Simulation summary

- trigonal Cu$_{2}$TiN$_{2}$ [P-3m1, no. 164]: SevenNet-0 (machine-learned potential) (remark: without LO-TO splitting) top zone-centre optical mode 479 cm^-1
- orthorhombic ordered Y$_{3}$Au$_{2}$Al$_{0.5}$Ga$_{0.5}$ [Pmmm, no. 47]: DFT-PBEsol mean density of states in a window of roughly ±0.4 eV centred on E$_{F}$ 0.636 states/eV per atom, total-energy difference E − E(ordered I4/mmm) -3.186 meV/atom
- hexagonal CdAg$_{3}$ [P6$_{3}$/mmc, no. 194]: DFT-r2SCAN volume per atom 18.0 Å^3/atom
- tetragonal ordered ZnGe$_{0.5}$Si$_{0.5}$P$_{2}$ [I-4, no. 82]: SevenNet-0 (machine-learned potential) elastic tensor component C$_{44}$ 29.00 GPa, VRH Poisson's ratio 0.354, polycrystalline longitudinal elastic wave velocity v$_{l}$ 5.224 km/s, polycrystalline transverse sound velocity 2.484 km/s, Debye temperature from elastic wave velocities 306.8 K
- tetragonal Sr$_{2}$FeAsO$_{6}$ [I4/m, no. 87], AFM stacking of FM (101) layers: DFT-r2SCAN total magnetic moment per atom 0.00 μB/atom
- hexagonal SrRuO$_{3}$ (monostrontium ruthenate) [P6$_{3}$/mmc, no. 194]: SevenNet-l3i5 (machine-learned potential) volume per atom 12.9 Å^3/atom; vs expt.: SrRuO3 (Pnma): volume = 12.08 Å³/atom (diffraction)
- orthorhombic Co$_{7}$Ni$_{5}$ [Pmm2, no. 25], ε_[001] = +1%, uniaxial: DFT-HSE06 (remark: doubtful: the cell isn't fully relaxed) volume per atom 11.8 Å^3/atom
- monoclinic PuGe$_{2}$ [C2/c, no. 15], ε_[001] = +2.25%, uniaxial: DFT-HSE06 computed bandgap 0.00 eV
- monoclinic CoSnBiSb [Pm, no. 6]: DFT-r2SCAN mean density of states in a window of roughly ±0.2 eV centred on E$_{F}$ 0.444 states/eV per atom, degree of spin polarisation around E$_{F}$ -20.56 %, largest atomic spin magnetic moment 1.675 μB
- Pb3CdTe4 [R-3m]: PET-OMAD-S (machine-learned potential) bulk modulus 43 GPa
- rhombohedral VTe$_{2}$ (vanadium(IV) telluride) [R3m, no. 160]: LDA (VWN) (remark: doubtful: differences from other cells or methods may come from unequal k-meshes, smearings or other settings) total magnetic moment per atom 0.21 μB/atom
- rhombohedral V$_{3}$Mn$_{4}$Si [R-3m, no. 166], ε_[1-100] = +2%, uniaxial: DFT-PBEsol unit cell dimension c 19.50 Å, mass per unit volume 7.350 g cm⁻³, ⟨d$_{NN}$⟩ 2.416 Å, distance from vanadium to the closest atom in its first coordination shell 2.399 Å, maximum first-shell bond length around vanadium 2.880 Å, average transverse strain -0.579 %
- rhombohedral Ga$_{7}$N$_{2}$As$_{3}$Sb$_{2}$ [R3m, no. 160], P = 0.5 GPa: DFT-r2SCAN unit-cell edge length a 3.869 Å, unit cell dimension c 67.55 Å, mass per unit volume 5.598 g cm⁻³, ⟨d$_{NN}$⟩ 2.274 Å, distance from nitrogen to the closest atom in its first coordination shell 1.930 Å, maximum first-shell bond length around nitrogen 1.945 Å
- lonsdaleite germanium: GFN1-xTB (tight binding) Hill-averaged shear modulus G$_{H}$ 31.54 GPa, Hill Young's modulus E$_{H}$ 82.27 GPa, elastic tensor component C$_{11}$ 115.8 GPa, elastic tensor component C$_{12}$ 54.62 GPa, elastic tensor component C$_{13}$ 40.22 GPa, elastic tensor component C$_{33}$ 128.1 GPa; vs expt.: Ge (Fd-3m): shear modulus = 53.82 GPa (298 K, quasi-isotropic), Young's modulus = 130 GPa
- tetragonal Co$_{8}$Ga [I4/mmm, no. 139]: DFT-HSE06 mean density of states in a window of roughly ±0.2 eV centred on E$_{F}$ 0.359 states/eV per atom, degree of spin polarisation around E$_{F}$ -48.73 %, largest atomic spin magnetic moment 1.830 μB
- monoclinic Cd$_{4}$Bi$_{3}$SbO$_{14}$ [C2/m, no. 12]: DFT-r2SCAN mass per unit volume 7.923 g cm⁻³, ⟨d$_{NN}$⟩ 2.097 Å, unit-cell edge length a 12.89 Å, lattice constant b 7.527 Å, unit cell dimension c 7.501 Å, lattice angle β of the conventional cell 125.0 °
- tetragonal SrAg$_{2}$Si$_{2}$ [I4/mmm, no. 139], (001) biaxial strain, ε = -1%: optB88-vdW mean density of states in a window of roughly ±0.2 eV centred on E$_{F}$ 0.287 states/eV per atom, strain energy E$_{s}$ 1.486 meV/atom, average in-plane normal stress (+ tensile, − compressive) -1.140 GPa
- ScCr2B6 [P6/mmm]: DFT (LDA) total magnetic moment per atom 0.23 μB/atom
- trigonal ordered Hf$_{0.8}$Ti$_{0.2}$SeTe [P3m1, no. 156], ε_[1-100] = -1.5%, uniaxial: r2SCAN+rVV10 unit-cell edge length a 3.777 Å, unit cell dimension c 32.67 Å, mass per unit volume 7.320 g cm⁻³, ⟨d$_{NN}$⟩ 2.718 Å, distance from selenium to the closest atom in its first coordination shell 2.557 Å, maximum first-shell bond length around selenium 2.682 Å
- rhombohedral Lu$_{6}$MoO$_{12}$ [R-3, no. 148], same cell size and shape as Sc$_{6}$MoO$_{12}$: mBJ computed smallest direct gap 2.085 eV
- CsTaCl3 [P63/mmc]: DFT-PBEsol mass per unit volume 5.290 g cm⁻³, ⟨d$_{NN}$⟩ 2.724 Å, unit-cell edge length a 7.665 Å, unit cell dimension c 5.185 Å, mean distance d$_{avg}$ of the 6 nearest atoms from the Ta site 2.551 Å
- TlSbTe2 [R3m]: PET-OMat-S (machine-learned potential) Hill-averaged shear modulus G$_{H}$ 10.39 GPa, Hill Young's modulus E$_{H}$ 27.06 GPa, elastic tensor component C$_{11}$ 33.50 GPa, elastic tensor component C$_{12}$ 14.18 GPa, elastic tensor component C$_{13}$ 16.40 GPa, elastic tensor component C$_{33}$ 47.88 GPa
- monoclinic K$_{2}$AgAuSe$_{2}$ [C2/m, no. 12]: DFT-HSE06 formation energy -0.80 eV per atom
- perovskite yttrium orthochromite, ε_[100] = -0.8%, uniaxial: DFT-r2SCAN (remark: not the ground state; doubtful: the result may have an error that comes from the set-up or the analysis) average electron effective mass 1.47 m0